{"compound": "MnCoO2", "space_group": "Pmn21", "method": "r²SCAN", "maximum on-site magnetic moment [μ_B]": 3.83, "net magnetization [T]": 0.00, "energy advantage of parallel spin alignment over the best alternative arrangement [meV per magnetic atom]": -162}
{"compound": "HgMgSe2", "space_group": "Pmn21", "method": "r2SCAN+rVV10", "bulk modulus [GPa]": 51}
{"compound": "LaBiRuO5", "space_group": "P-1", "system": "no spin", "method": "r2SCAN+rVV10", "V/N [Å3/atom]": 13.6}
{"compound": "Ni2CoTiSb4", "space_group": "P3m1", "method": "r2SCAN+rVV10", "D_calc [g cm⁻³]": 8.02, "energy relative to the most stable decomposition products [meV atom⁻¹]": 53, "atomisation energy per atom [eV/atom]": 4.21, "density of states at the Fermi level [per eV per atom]": 0.40}
{"compound": "Mn2Au3Sb3", "space_group": "P31", "method": "r2SCAN+rVV10", "maximum on-site magnetic moment [μ_B]": 4.24, "net magnetization [T]": 0.53, "modulus of the electron spin polarization P(EF) [%]": 34, "energy advantage of parallel spin alignment over the best alternative arrangement [meV per magnetic atom]": 63}
{"compound": "Zn2FeEr", "space_group": "P-3m1", "method": "r²SCAN", "remark": "4f moments left out", "maximum on-site magnetic moment [μ_B]": 2.94, "net magnetization [T]": 0.46, "modulus of the electron spin polarization P(EF) [%]": 21}
{"compound": "Ti2PN", "space_group": "P4/nmm", "method": "r2SCAN+rVV10", "magnetization M [Bohr magnetons per atom]": 0.00}
{"compound": "Hf3B", "space_group": "P42/n", "method": "r²SCAN", "magnetization M [Bohr magnetons per atom]": 0.00}
{"compound": "MoSnSe5", "space_group": "Pca21", "method": "r2SCAN+rVV10", "V/N [Å3/atom]": 24.7}
{"compound": "Ir2Ce", "space_group": "Fd-3m", "system": "spin-paired calculation", "method": "r²SCAN", "V/N [Å3/atom]": 18.1}
{"compound": "Ta7Hf7O12H10", "space_group": "P-4m2", "method": "r2SCAN+rVV10", "magnetization M [Bohr magnetons per atom]": 0.00}
{"compound": "CoFe3Sc3SnO12", "space_group": "P63mc", "method": "r2SCAN+U", "computed VBM–CBM gap [eV]": 2.24}
{"compound": "gray As", "method": "G0W0@HSE06 with spin-orbit coupling", "signed inversion gap at the G0W0 level (negative when bands are inverted) [eV]": -2.10, "G0W0 class margin [eV]": 0.47, "lasting inversion energy E_inv at the G_0W_0 level [eV]": 0.00}
{"compound": "ZnGaCN3", "space_group": "P-421m", "method": "r2SCAN+rVV10", "computed minimum vertical gap between the valence and conduction bands [eV]": 2.42}
{"compound": "Y2CaTe4", "space_group": "P2/m", "method": "r2SCAN+rVV10", "enthalpy of formation [eV/atom]": -1.74}
{"compound": "HfMg2As", "space_group": "Pm", "method": "r2SCAN+rVV10", "D_calc [g cm⁻³]": 5.92, "energy relative to the most stable decomposition products [meV atom⁻¹]": 69, "atomisation energy per atom [eV/atom]": 3.87, "density of states at the Fermi level [per eV per atom]": 0.36}
{"compound": "Zn6MoNb2", "space_group": "P-3m1", "method": "r²SCAN", "V/N [Å3/atom]": 14.4}
{"compound": "Os3PaB", "space_group": "Pm-3m", "method": "r²SCAN", "magnetization M [Bohr magnetons per atom]": 0.00}
{"compound": "RuNbO5", "space_group": "P2/c", "method": "r2SCAN+rVV10", "enthalpy of formation [eV/atom]": -1.98}
{"compound": "Hf3AlN5", "space_group": "P63/mmc", "method": "r²SCAN", "magnetization M [Bohr magnetons per atom]": 0.00}
{"compound": "Rh2Li10H7", "space_group": "Pmm2", "method": "r²SCAN", "remark": "the magnetic order is undecided", "magnetization M [Bohr magnetons per atom]": 0.00}
{"compound": "CoPd9Tl2As2", "space_group": "Cmm2", "system": "double counting: fixed, bands: r2scan, kelvin: 600", "method": "r2SCAN+DMFT at 600 K with a fixed double counting", "smaller of the magnetic-ion shares of the valence and conduction band edge states in DMFT, taken as 0 when no gap exists or a wide band sets it [%]": 0.00}
{"compound": "AlFe3Mn", "space_group": "P21/c", "method": "r2SCAN+DMFT at 600 K with a fixed double counting, paramagnetic", "DMFT spectral gap in the paramagnetic state [eV]": 0.0, "maximum DMFT instantaneous local moment √⟨m_z²⟩ [μ_B]": 3.00, "largest long-time local moment (z component, paramagnetic DMFT) [μ_B]": 2.51}
{"compound": "V2O5", "space_group": "Cmm2", "system": "spin-paired calculation", "observed": "V2O5 (Pmmn): smallest direct gap 2.3 eV (powder, diffuse reflectance)", "method": "r2SCAN+rVV10", "computed minimum vertical gap between the valence and conduction bands [eV]": 2.18}
{"compound": "VCr3Ru4Pt3Be3", "space_group": "Pmm2", "method": "r²SCAN", "remark": "the magnetic order is undecided", "maximum on-site magnetic moment [μ_B]": 1.87, "net magnetization [T]": 0.15, "modulus of the electron spin polarization P(EF) [%]": 23, "energy advantage of parallel spin alignment over the best alternative arrangement [meV per magnetic atom]": -36}
{"compound": "LiHg6Os7O24", "space_group": "P-1", "method": "r2SCAN+rVV10", "remark": "the magnetic order is undecided", "magnetization M [Bohr magnetons per atom]": 0.03}
{"compound": "Mg2VSe4F", "space_group": "P21", "method": "r2SCAN+rVV10", "remark": "the magnetic order is undecided", "maximum on-site magnetic moment [μ_B]": 1.26, "net magnetization [T]": 0.07, "modulus of the electron spin polarization P(EF) [%]": 69, "energy advantage of parallel spin alignment over the best alternative arrangement [meV per magnetic atom]": 2}
{"compound": "Sc4C3", "space_group": "I-43d", "method": "LAK", "computed minimum vertical gap between the valence and conduction bands [eV]": 0.70}
{"compound": "Ta3Hf4", "space_group": "P6/mmm", "method": "r²SCAN", "modulus of elasticity in shear [GPa]": 19, "Young's modulus (Y) [GPa]": 55}
{"compound": "IrSb2O5", "space_group": "C2/c", "method": "r2SCAN+rVV10", "enthalpy of formation [eV/atom]": -1.21}
{"compound": "low-temperature Sn2Co3", "system": "double counting: fixed, bands: r2scan, kelvin: 600", "method": "r2SCAN+DMFT at 600 K with a fixed double counting", "smaller of the magnetic-ion shares of the valence and conduction band edge states in DMFT, taken as 0 when no gap exists or a wide band sets it [%]": 0.00}
{"compound": "Bi2Be3P4", "space_group": "P-1", "method": "r2SCAN+rVV10", "enthalpy of formation [eV/atom]": -0.22}